DFT results

(B3P4H16)(BF4) (P21/m)
functional: r²SCAN+rVV10
volume: 10.4 Å³/atom

Nb$_2$GaN (P6$_3$/mmc)
functional: r2SCAN
volume: 13.8 Å³/atom

Na$_5$C$_4$S$_2$ (Immm)
functional: r2SCAN
volume: 17.9 Å³/atom

SrCa$_6$Pd$_3$O$_{12}$ (P2/c)
functional: r2SCAN
volume: 12.9 Å³/atom

WSBr (F-43m)
functional: r²SCAN+rVV10
volume: 20.5 Å³/atom

Ca$_5$Sm$_2$Rh (C2/m)
functional: PBEsol
volume: 36.0 Å³/atom

ScPt$_3$H (Pm$\bar{3}$m)
functional: r2SCAN
volume: 13.2 Å³/atom

ScZrTe$_3$ (R3m)
functional: r2SCAN
volume: 30.6 Å³/atom

ZrTe$_2$Se (P2$_1$/m)
functional: r²SCAN+D4
volume: 28.4 Å³/atom

NaZnAlS$_3$ (Cc)
functional: r2SCAN
volume: 21.9 Å³/atom

BeTi(BO3)2 (R-3)
functional: r2SCAN
volume: 8.0 Å³/atom

CuSe (F$\bar{4}$3m)
functional: r2SCAN
volume: 20.1 Å³/atom
measured: CuSe (P63/mmc): volume 19.31 Å³/atom (diffraction)